HfS2 (P-3m1), in the unit cell of HfSe2 / LDA / computed smallest direct gap 1.790 eV
Fe3CoNi2 (P3m1) / GGA-PBEsol / density of states within about 0.2 eV of the Fermi level 1.340 states/eV per atom / spin polarisation near the Fermi level 3.51 % / largest spin moment on one atom 2.186 μB
Fe2CoNi (R-3m) / PET-OMat-S (machine-learned potential) / bulk modulus 166 GPa
Al3Ga5O12 (P1) / PBE0@PBE / computed smallest direct gap 5.416 eV
NaAg3Li4S4 (P-43m) / HSEsol / computed band gap 2.02 eV
crednerite (CuMnO2), uniaxial strain ε = +0.75% along [010] / GGA-PBEsol / largest spin moment on one atom 3.215 μB / energy relative to the unstrained cell 0.296 meV/atom; vs experimental value: unstrained CuMnO2 (C2/m): ordered moment = 3.03 μB (for Mn, 4 K, neutron powder diffraction)
MoO3, nanosheet / LDA / computed band gap 1.85 eV
In2Ga2S3Te, nanosheet / HSE / computed band gap 1.95 eV
Sr2CaMoO6 (Fm-3m), at p = 3 GPa / GGA-PBE (remark: without LO-TO splitting) / top optical phonon 840 cm-1
RuSi2 (Fm-3m), in the unit cell of NiSi2 / AM05 / density of states within about 0.2 eV of the Fermi level 0.610 states/eV per atom / mean Fermi velocity 6.343 10⁵ m/s
ScIn3N4 (Pm-3m), uniaxial strain ε = +2.4% along [111] / PET-MAD-S 1.6 (machine-learned potential) / volume 12.5 Å³/atom
AuCuIn8 (C222), (001)-plane biaxial strain: -3% / PET-OMat-S (machine-learned potential) / volume 24.6 Å³/atom
SnGe5N8 (R-3m), at p = 4 GPa / PET-MAD-S 1.6 (machine-learned potential) / volume 10.3 Å³/atom
Nb3W3PtAl (R3) / GGA-PBEsol / energy of formation -0.17 eV/atom
Cd2InPO2 (I4/mmm) / r²SCAN / density of states within about 0.2 eV of the Fermi level 0.080 states/eV per atom
Co3Ni3Cd2N2 (Pmmm), +4.5% uniaxial strain along [100] / GGA-PBE / density of states within about 0.2 eV of the Fermi level 0.857 states/eV per atom / spin polarisation near the Fermi level -53.62 % / largest spin moment on one atom 1.141 μB
CdMnSSe (R3m), (0001)-plane biaxial strain: -1% / GGA-PBEsol / volume 19.1 Å³/atom
CO2 (C2) / HSE06@PBE / computed smallest direct gap 10.10 eV
Y6MoO12 (R-3) / r²SCAN / computed smallest direct gap 2.665 eV
SrZrPd4Si4 (P4mm) / rev-vdW-DF2 (remark: doubtful: it includes the strain energy of another functional's geometry) / energy of formation -0.66 eV/atom
Sn3SiO8 (C2/m) / GGA-PBE / mean distance from the Si site to its 6 nearest neighbours 1.848 Å
HfNbN2 (Imma), at 10 GPa / r²SCAN / volume 10.8 Å³/atom
hexagonal Laves phase NbFe2, (0001)-plane biaxial strain: -3% / GGA-PBE (remark: doubtful) / net moment 0.17 μB/atom
YCu4Al8 (I4/mmm) / GGA-PBE / volume 15.3 Å³/atom